Relaxed structures from a DFT study of interstitial N in ZrO2 (P21/c)

They can include metastable forms and reference structures, such as a clean host or a free molecule. Learned potentials proposed many of the starting structures, and made any amorphous part.

A periodic cell (NO48Zr24, charge -3), relaxed in r2SCAN with forces of up to 0.12 eV/Å left:
73
Lattice="6.0144 -5.2253 -5.2696 6.0144 5.2253 -5.2696 3.4302 0 10.5104" pbc="T T T"
O 8.494 0.902 -7.088
Zr 10.185 -0.21 -6.649
Zr 7.375 -2.886 -6.425
O 9.233 -2.048 -6.391
Zr 7.332 2.442 -6.365
O 11.068 1.384 -5.452
O 6.31 -1.325 -5.18
O 11.574 -1.311 -5.209
O 6.236 3.99 -5.173
O 8.093 -3.536 -4.56
N 9.2 -0.293 -4.641
O 7.978 2.009 -4.402
Zr 9.725 -2.273 -4.236
Zr 9.835 2.843 -4.203
Zr 4.719 2.83 -4.099
Zr 7.369 0.045 -3.877
Zr 12.016 0.231 -3.821
O 5.39 -3.853 -2.778
O 8.309 -1.639 -2.801
O 10.543 1.411 -2.761
O 5.284 1.389 -2.695
O 5.759 -1.316 -2.518
O 10.996 -1.292 -2.526
O 5.874 3.904 -2.54
O 7.779 0.883 -1.956
O 12.843 0.906 -1.867
O 7.717 -4.322 -1.84
O 2.445 0.727 -1.818
Zr 14.53 -0.222 -1.562
Zr 9.412 -0.283 -1.538
Zr 4.288 -0.18 -1.543
Zr 6.633 -2.72 -1.176
Zr 6.479 2.374 -1.176
O 3.104 -1.767 -0.867
O 8.265 3.466 -0.879
O 8.104 -1.453 -0.461
O 4.952 1.268 -0.104
O 10.113 1.261 -0.14
O 10.563 -1.282 0.11
O 5.392 -1.226 0.12
O 7.314 1.659 0.73
O 7.318 -3.525 0.788
O 12.416 1.758 0.795
Zr 8.963 2.831 1.057
Zr 8.961 -2.349 1.165
Zr 0.882 0.229 1.52
Zr 6.048 0.249 1.528
Zr 11.248 0.237 1.503
O 2.698 -0.789 1.776
O 12.975 -0.824 1.788
O 7.759 4.322 1.79
O 7.735 -0.918 1.969
O 9.639 -3.889 2.502
O 9.629 1.347 2.466
O 4.533 1.374 2.532
O 4.984 -1.315 2.75
O 10.14 -1.327 2.734
O 10.088 3.882 2.71
O 6.856 0.937 3.449
Zr 3.408 -0.195 3.707
Zr 8.574 -0.201 3.763
Zr 5.644 -2.822 4.138
Zr 5.631 2.406 4.152
O 7.36 -1.701 4.476
O 7.348 3.507 4.454
O 9.167 -3.963 5.108
O 4.055 1.286 5.134
O 9.225 1.276 5.109
O 4.541 -1.266 5.364
O 6.375 1.761 6.098
Zr 8.151 -2.369 6.367
Zr 5.207 0.208 6.761
O 6.919 -0.866 7.026
